DFT results

Crystal  Space group  Case  Theory  Result  expt.
monoclinic Y3Sc4InN8  Pm  -  MACE-MPA-0 (machine-learned potential)  G_VRH 127.4 GPa; E_Hill 308.2 GPa; ν_VRH 0.210; speed of sound (longitudinal, polycrystalline) 8.014 km s⁻¹; vt (polycrystal) 4.857 km s⁻¹; θD from elastic constants 680.6 K  -
monoclinic PtNiGeSi  Pm  -  SevenNet-0 (machine-learned potential)  G_VRH 29.28 GPa; E_Hill 82.08 GPa  -
tetragonal PbSrHf2O6  P4/mmm  -  MACE-MPA-0 (machine-learned potential)  G_VRH 90.26 GPa; E_Hill 229.7 GPa; elastic constant C11 324.8 GPa; elastic constant C12 92.87 GPa; elastic constant C13 89.64 GPa; elastic constant C33 320.0 GPa  -
6H-zinc(II) selenide  -  started as P63mc  GGA-PBEsol  G_VRH 28.76 GPa; E_Hill 75.24 GPa; elastic constant C11 106.8 GPa; elastic constant C12 49.93 GPa; elastic constant C13 38.42 GPa  ZnSe (F-43m): shear modulus = 29.1 GPa, Young's modulus = 71 GPa (polycrystal)
cubic BaTiO3  Pm-3m  -  LDA  G_VRH 125.0 GPa; E_Hill 309.1 GPa; elastic constant C11 347.5 GPa; elastic constant C12 118.9 GPa; elastic constant C44 132.8 GPa  Young's modulus = 120 GPa (cubic, ceramic, above Tc), C11 = 214 GPa (cubic), C12 = 140 GPa (cubic), C44 = 119 GPa (cubic); BaTiO3 (P4mm): shear modulus = 38 GPa (ceramic, 298 K, about 99% dense, ultrasonic)
double perovskite Cs2AgInF6  Fm-3m  -  GGA-PBEsol  G_VRH 13.88 GPa; E_Hill 37.96 GPa; elastic constant C11 68.10 GPa; elastic constant C12 37.68 GPa; elastic constant C44 13.05 GPa; ν_VRH 0.368  -
rock-salt GaN  Fm-3m  -  PET-OMat-S (machine-learned potential)  G_VRH 131.0 GPa; E_Hill 325.1 GPa; elastic constant C11 308.4 GPa; elastic constant C12 159.0 GPa; elastic constant C44 190.9 GPa; ν_VRH 0.240  GaN (P63mc): shear modulus = 123 GPa (isotropic average of measured elastic constants), Young's modulus = 294 GPa, Poisson's ratio = 0.255 (isotropic average of measured elastic constants)
HfN  P63/mmc  -  PET-OMAD-S (machine-learned potential)  G_VRH 152.7 GPa; E_Hill 380.1 GPa; elastic constant C11 466.1 GPa; elastic constant C12 160.7 GPa; elastic constant C13 124.1 GPa; elastic constant C33 485.2 GPa  HfN (NaCl type, Fm-3m): Young's modulus = 464 GPa; HfN (cubic, Fm-3m): shear modulus = 202 GPa